Computed values

According to DFT-PBE, HfTiO4 (Cm, monoclinic) has a V/N of 13.6 Å³/atom. According to DFT-PBEsol, orthorhombic NbPO5 (Pnma) (-1% uniaxial strain along [100]) has a V/N of 14.6 Å³/atom. In the lab, unstrained NbPO5 (Pnma) shows a volume of 14.25 Å³/atom (diffraction). According to DFT-PBEsol, In2GaAlS6 (R3) (R3 order with 25% unlike pairs) has a V/N of 19.6 Å³/atom. At the MACE-MPA-0 (machine-learned potential) level, TiCoNi2Al2 (P3m1, trigonal) (+2% biaxial strain in the (0001) plane) shows a V/N of 12.7 Å³/atom. At the DFT-PBE level, Ru4PtCu4Al3 (Cm, monoclinic) (-1% biaxial strain in the (001) plane) shows a V/N of 13.4 Å³/atom. At the MACE-MPA-0 (machine-learned potential) level, In2Ga2PAs3 (R3m) shows a V/N of 26.1 Å³/atom. According to TPSS, CdMgSTe (R3m) has a V/N of 29.3 Å³/atom. According to SCAN, Hg7SeSTe5 (Cm, monoclinic) (+0.75% biaxial strain in the (001) plane) has a V/N of 32.4 Å³/atom. According to rSCAN, rock-salt GeS has a V/N of 19.5 Å³/atom. Experiment gives GeS (Pnma) a volume of 20.54 Å³/atom (diffraction). According to MACE-MPA-0 (machine-learned potential), PdNi7 (P2/m, monoclinic) has a V/N of 11.6 Å³/atom. According to DFT-PBEsol, In2GaN3 (P3m1, trigonal) has a V/N of 14.1 Å³/atom. At the EAM (force field) level, CoPt2Ni (Pmmm, orthorhombic) (-4.5% biaxial strain in the (001) plane) shows a V/N of 12.3 Å³/atom. According to SevenNet-l3i5 (machine-learned potential), SnSiO4 (Cmmm, orthorhombic) (+1% biaxial strain in the (010) plane) has a V/N of 10.3 Å³/atom. At the DFT (LDA) level, MnCoCl2Br2 (C2/m) (remark: not the ground state) shows a V/N of 20.3 Å³/atom. At the DFT-PBEsol level, Mg3P2 (Pn-3m, cubic) shows a V/N of 21.4 Å³/atom. Measurements on it find a volume of 20.75 Å³/atom (diffraction). According to MACE-MPA-0 (machine-learned potential), ZnSc2PbO6 (P-6m2, hexagonal) has a V/N of 13.0 Å³/atom. According to PET-OMat-S (machine-learned potential), NaFeS2O8 (C2/m) has a V/N of 13.1 Å³/atom. According to DFT-PBE, GeSi3 (P-4m2, tetragonal) has a V/N of 21.6 Å³/atom. At the DFT-PBE level, Ni3Ga2Sn2 (Cm, monoclinic) shows a V/N of 16.5 Å³/atom. According to DFT-r2SCAN, bixbyite In2O3 (Ia-3, cubic) (-1% biaxial strain in the (001) plane) has a V/N of 13.1 Å³/atom. In experiments on unstrained In2O3 (Ia-3), the volume is 12.94 Å³/atom (diffraction). According to r2SCAN+rVV10, HfPtSe4 (C2/m, monoclinic) (+1% biaxial strain in the (100) plane) has a V/N of 24.1 Å³/atom. According to DFT-PBEsol, Pd5InAs (P4/mmm, tetragonal) (-3% biaxial strain in the (001) plane) has a V/N of 15.4 Å³/atom. According to DFT-PBE, PbIBr (P4/nmm, tetragonal) has a V/N of 38.1 Å³/atom. According to DFT-PBE, Si2GeSn (R3m, rhombohedral) (-1.5% biaxial strain in the (10-10) plane) has a V/N of 24.3 Å³/atom.